Crystal  Space group  Case  observed  Theory  Remark  Calculated bandgap [eV]
LaAgCdSb₂  P3m1  4 GPa  -  DFT-LDA  -  0.00
Zr₃Mo  Cmmm  lattice parameters set to Ta₃Mo values  -  DFT-LDA  -  0.00
HfSnSe₂Te₂  C2/m  +2% biaxial strain in (100), no Poisson relaxation  -  r2SCAN+D3(BJ)  doubtful: it relaxed to a cell whose proportions differ from the given one's by over 8%  0.00
ordered Cd₀.₂₅Zn₀.₇₅O  P4̄m2  -  Cd0.25Zn0.75O (alloy, P63mc): band gap 2.46 eV (film, near-band-edge luminescence)  HLE17  -  1.71
Co₃RhSi₈  Pm3̄m  -  -  DFT (PBEsol)  -  0.00
ScSbTi₄O₁₁  Cm  -  -  PBE0  -  3.65
indium monotelluride (InTe)  Fm3̄m  -1% axial strain in the [111] direction  unstrained InTe (tetragonal TlSe-type, I4/mcm): band gap 0.4 eV (77 K, scanning tunnelling spectroscopy)  HSE06 hybrid DFT  -  0.00
InAlNSb  P222₁  -  -  DFT (PBEsol)  -  0.00
TiNbAs  P4/nmm  lattice parameters set to ScNbAs values  -  AM05  -  0.00
YScAl₂N₄  C2/m  biaxial ε_∥ = +1.5%, (001) plane  -  RS-DDH  -  1.68
Mg₂Sc₂Cu  I4/mmm  -1.5% [100] uniaxial strain, lateral dimensions fixed  -  HSE06 hybrid DFT  -  0.00
TaSe₂F  Imma  -  -  HSE12s  -  0.00
CdSn₃S₄  P4/mmm  lattice parameters set to CdSn₃Se₄ values  -  r2SCAN meta-GGA  -  0.00
BaLaAl₂O₆  Fm3̄m  -  -  HSE06 hybrid DFT  -  0.00
ZrSnSSe₃  Cm  -  -  B1WC  -  1.18
ordered Mo₀.₇₅W₀.₂₅O₃  P1  biaxial ε_∥ = -1.5%, (001) plane  -  AM05  -  1.81
In₂AlPSb₂  Cm  2 GPa  -  r2SCAN0  -  2.03
In3GaSe4  R3m  +1.6% uniaxial strain along [11-20], other dimensions held  -  r2SCAN+D3(BJ)  -  0.67
ordered HfGe₀.₅Si₀.₅O₄  Cmm2  -  -  DD-r2SCANH  -  5.57
Ca₂LaTaO₆  C2/m  under +2.25% shear between [100] and [010]  -  HSE06 hybrid DFT  -  4.67
Sr₂SbSnP  P2₁/m  lattice parameters set to Sr₂SbSnAs values  -  HISS  -  0.92
Ti₂MoNi  P4/mmm  -  -  HSE03+SOC  -  0.00
Na₂Li₂SnO₄  C2/m  +1.5% axial strain in the [100] direction  -  r2SCAN meta-GGA  -  2.77
Zn₄SeS₃F₄  P1  -  -  TASK  -  2.81
SnS  Cmc21  at 2 GPa  SnS (Pnma) at ambient pressure: band gap 1.1 eV  DFT-LDA  -  0.51
ordered In₀.₂₅Ga₀.₂₅Al₀.₅Sb₀.₂₅As₀.₇₅  Cm  -  -  HSE06 hybrid DFT  -  1.02
FeB-type titanium monosilicide  Pnma  biaxial ε_∥ = +0.5%, (001) plane  unstrained TiSi (Pnma): band gap 0 eV (metallic, no gap)  MGGAC  -  0.00
ScFBrI  R3m  -  -  vdW-DF2  -  1.47
AlSiCN  P3m1  -  -  M06-HF  -  9.16
NaGaVO4  I-4  -  -  r2SCAN+D3(BJ)  -  0.42
MgTi2O4  Fd-3m  -  -  r2SCAN meta-GGA  -  0.00
elpasolite CLYC  -  -  band gap 7.5 eV (estimate from optical spectroscopy)  DD-r2SCANH  -  8.22